## PdCoIr2Si8 in Cmmm, Cu substituting for Ir, 1 in 4
AM05 results
density of states within about 0.4 eV of the Fermi level: 0.224 states/eV per atom

## tetragonal Cu2 Pb1 S4 Zn1 in I$\bar{4}$, tetragonal, neutral zinc monovacancy, 32 atoms per supercell
GGA-PBEsol results
density of states within about 0.4 eV of the Fermi level: 0.392 states/eV per atom

## BaSrRu2O6 in Imm2, N substituting for O (site 2 of 3), 8.33% N
GGA-PBE results
density of states within about 0.4 eV of the Fermi level: 0.483 states/eV per atom
spin polarisation near the Fermi level: -18.04 %
net spin moment of the cell: 4.521 μB
largest spin moment on one atom: 1.337 μB

## hexagonal As1 Pt1 in P6$_3$/mmc, hexagonal, germanium dopant on an arsenic site, Ge doping level: 6.25%
r²SCAN+rVV10 results
density of states within about 0.4 eV of the Fermi level: 0.480 states/eV per atom

## Nb3Co3Ni5 in Cm
LDA results
density of states within about 0.4 eV of the Fermi level: 0.965 states/eV per atom
largest spin moment on one atom: 0.000 μB

## bcc Fe, substitutional molybdenum impurity, on 1 of 32 sublattice sites
r²SCAN results
remark: doubtful
density of states within about 0.4 eV of the Fermi level: 0.758 states/eV per atom
spin polarisation near the Fermi level: -48.49 %
net spin moment of the cell: 78.01 μB
largest spin moment on one atom: 2.699 μB

## MoSi2-type Hf$_2$Cu in I4/mmm, tetragonal
r²SCAN results
density of states within about 0.4 eV of the Fermi level: 0.545 states/eV per atom

## TaNb5N6 in P-62m
RPBE results
density of states within about 0.4 eV of the Fermi level: 0.113 states/eV per atom

## orthorhombic C1 Si3 in Imm2, orthorhombic, boron dopant on a silicon site (site 1 of 3), B doping level: 8.33%
r²SCAN results
density of states within about 0.4 eV of the Fermi level: 0.089 states/eV per atom

## rhombohedral Al9 Ba3 Sr2 in R3m, rhombohedral
PBE+D3 results
density of states within about 0.4 eV of the Fermi level: 0.468 states/eV per atom

## monoclinic Au3 Cu5 Sn8 in P2/m, monoclinic, lead dopant on a tin site (site 3 of 4), on 1 of 16 sublattice sites
GGA-PBEsol results
density of states within about 0.4 eV of the Fermi level: 0.348 states/eV per atom

## tetragonal Al1 Na1 Si1 in P4/nmm, tetragonal, biaxially strained by +0.75% in the (001) plane
GGA-PBEsol results
density of states within about 0.4 eV of the Fermi level: 0.153 states/eV per atom

## LuCu5 in I-4m2, neutral Lu vacancy, under -2% of biaxial strain in the (001) plane, 24-atom cell
WC results
density of states within about 0.4 eV of the Fermi level: 0.434 states/eV per atom

## CsCl-type NiGa
LDA results
density of states within about 0.4 eV of the Fermi level: 0.476 states/eV per atom

## trigonal ordered Ta$_{0.5}$Nb$_{0.5}$N in P31m, trigonal, neutral niobium monovacancy (6-fold site), 36 atoms per supercell
LDA results
density of states within about 0.4 eV of the Fermi level: 0.214 states/eV per atom

## orthorhombic NiGe, iron dopant on a nickel site, Fe doping level: 6.25%
GGA-PBEsol results
density of states within about 0.4 eV of the Fermi level: 0.334 states/eV per atom

## NiCuAl2 in P4/mmm, Au substituting for Cu, 25% Au
rSCAN results
remark: doubtful: the average over energy may be far from the value at the Fermi level itself, and can even change the other way
density of states within about 0.4 eV of the Fermi level: 0.232 states/eV per atom

## trigonal Al2 Ga2 N3 P1 in P3m1, trigonal
PBE+D3(BJ) results
density of states within about 0.4 eV of the Fermi level: 0.068 states/eV per atom

## body-centered cubic V, neutral carbon interstitial, 32 atoms per supercell
GGA-PBE results
density of states within about 0.4 eV of the Fermi level: 1.406 states/eV per atom

## rhombohedral Cu1 Ir1 Sc4 Zn2 in R$\bar{3}$m, rhombohedral, zirconium dopant on a scandium site (next to 1 Cu, 3 Ir and 4 Zn), on 1 of 16 sublattice sites
AM05 results
remark: doubtful: the average over energy may be far from the value at the Fermi level itself, and can even change the other way
density of states within about 0.4 eV of the Fermi level: 0.688 states/eV per atom

## Cr3Si in Pm-3n, Ga substituting for Si, 25% Ga
revPBE+SOC results
density of states within about 0.4 eV of the Fermi level: 0.709 states/eV per atom

## hexagonal As2 C1 Ca3 V1 in P$\bar{6}$m2, hexagonal, antimony dopant on a vanadium site, on 1 of 4 sublattice sites
GGA-PBE results
density of states within about 0.4 eV of the Fermi level: 0.531 states/eV per atom
spin polarisation near the Fermi level: 13.95 %
net spin moment of the cell: 5.56 μB
largest spin moment on one atom: 2.098 μB

## C15 Mg$_2$Pr
GGA-PBE results
density of states within about 0.4 eV of the Fermi level: 2.303 states/eV per atom
spin polarisation near the Fermi level: 61.64 %
largest spin moment on one atom: 2.376 μB
measured: ordered moment 2 μB (for Pr, neutron powder diffraction)

## AuMn in Pm-3m
GGA-PBEsol results
density of states within about 0.4 eV of the Fermi level: 0.579 states/eV per atom
largest spin moment on one atom: 3.778 μB
measured: AuMn (phase not stated): ordered moment 4.6 μB (for Mn, neutron diffraction)